DFT results

high-temperature hexagonal barium aluminate by B1WC => calculated direct gap Eg,dir 5.700 eV [measured: BaAl2O4 (P63): optical gap 6.5 eV (roughly, at 10 K, by ultraviolet excitation spectroscopy, on a powder)]
AlSnTe3 in No. 162, -1% equibiaxial strain in (0001) by rVV10 => calculated direct gap Eg,dir 0.461 eV
O6ScY3 in No. 148, uniaxial strain ε = -1% along [11-20] by OFR2 => calculated direct gap Eg,dir 4.623 eV
HfLaO6Sb in No. 149 by revTPSS => calculated direct gap Eg,dir 3.673 eV
F4GaLi in No. 65 by PBEsol+SOC => calculated direct gap Eg,dir 5.454 eV
AlIn5P6 in No. 156 by HISS => calculated direct gap Eg,dir 2.241 eV, direction-averaged hole mass mh (harmonic mean) 0.286 m_0
cadmium cyanamide in No. 166, +0.8% equibiaxial strain in (11-20) by DD-RSH-CAM => calculated direct gap Eg,dir 4.398 eV
Br4F4Pb3Sn in No. 8, uniaxial strain ε = +1.6% along [010] by HSE => calculated direct gap Eg,dir 3.324 eV
Al2As2GaSb in No. 44, under biaxial strain of +3.6% in the (010) plane, other dimensions fixed by ωB97X => calculated direct gap Eg,dir 5.254 eV
Ge3Si7 in R3m, -0.75% biaxial strain in the (0001) plane by r²SCAN-L => calculated direct gap Eg,dir 1.458 eV
zinc-blende gallium arsenide in No. 216, shear strain of +0.75% between the [110] and [001] directions by r²SCAN+D3(BJ) => calculated direct gap Eg,dir 1.045 eV [measured: unstrained GaAs (F-43m): band gap 1.42 eV (300 K)]
B2GaN2P in No. 119, under biaxial strain of -1.5% in the (110) plane, other dimensions fixed by HSE => calculated direct gap Eg,dir 1.910 eV
β-beryllium oxide, at 5 gigapascals by HSEsol => calculated direct gap Eg,dir 9.200 eV [measured: BeO (P63mc) at ambient pressure: band gap 10.5 eV]
zinc-blende GeSi in No. 216, shear strain of +3% between the [001] and [110] directions by HSE => calculated direct gap Eg,dir 2.342 eV
As2Cd3PRbZn in No. 25 by optB88-vdW => calculated direct gap Eg,dir 0.234 eV
hexagonal lithium peroxide by HSE => calculated direct gap Eg,dir 4.450 eV [measured: optical gap 3.0 eV (powder, 295 K, UV/Vis diffuse reflectance)]
InAl3PAs3 in Pmm2, at 8 GPa by HSE => calculated direct gap Eg,dir 1.918 eV
BaHfN2 in No. 129 by sX-LDA => calculated direct gap Eg,dir 1.799 eV [measured: smallest direct gap 2.18 eV (298 K, diffuse reflectance)]
half-Heusler HfPtGe in F-43m, +2.4% uniaxial strain along [001] by HSE => calculated direct gap Eg,dir 1.845 eV, strain energy per atom 4.661 meV/atom, uniaxial stress σ (positive in tension) 3.226 GPa
lanthanum silver oxysulfide in No. 129 by evGW@r²SCAN => calculated direct gap Eg,dir 2.741 eV
rhombohedral perovskite potassium niobate by r²SCAN => calculated direct gap Eg,dir 3.659 eV
potassium tantalate in No. 221, shear strain of +3.6% between the [001] and [110] directions by HSE => calculated direct gap Eg,dir 4.081 eV, strain energy per atom 5.614 meV/atom, shear stress 3.947 GPa [measured: unstrained KTaO3 (Pm-3m): smallest direct gap 4.35 eV (single crystal, spectroscopic ellipsometry)]
wurtzite MgTe in P63mc, -1% uniaxial strain along [11-20] by DD-PBE0 => calculated direct gap Eg,dir 3.657 eV [measured: unstrained MgTe (β, wurtzite, P63mc): band gap 3.49 eV (direct)]
BiK2Na in No. 216 by HSE => calculated direct gap Eg,dir 0.517 eV
B8 barium oxide, -3% equibiaxial strain in (11-20) by sX-LDA => calculated direct gap Eg,dir 3.482 eV, strain energy per atom 17.17 meV/atom, average in-plane stress (σxx + σyy)/2 (tensile > 0) -4.427 GPa [measured: unstrained BaO (NaCl type, Fm-3m): smallest direct gap 3.98 eV (single crystal, 2 K, direct gap at X point)]
K3PS4 in I-43m by TASK => calculated direct gap Eg,dir 3.953 eV
tin diselenide in No. 4 by HISS => calculated direct gap Eg,dir 2.326 eV [measured: SnSe2 (CdI2 type (C6), P-3m1): smallest direct gap 1.62 eV (direct transition, optical absorption)]
As4Ga5In2P3 in No. 160 by HISS => calculated direct gap Eg,dir 1.740 eV
Cl3HRb4 in No. 65, at 2 gigapascals by HSE => calculated direct gap Eg,dir 5.266 eV
Sr4Sb2O in I4mm, +2.4% biaxial strain in the (001) plane, other dimensions held by HSE => calculated direct gap Eg,dir 1.801 eV
half-Heusler TiPdSn in F-43m by r²SCANh => calculated direct gap Eg,dir 1.743 eV
CaBi2O6 in P-31m by r²SCAN => calculated direct gap Eg,dir 1.850 eV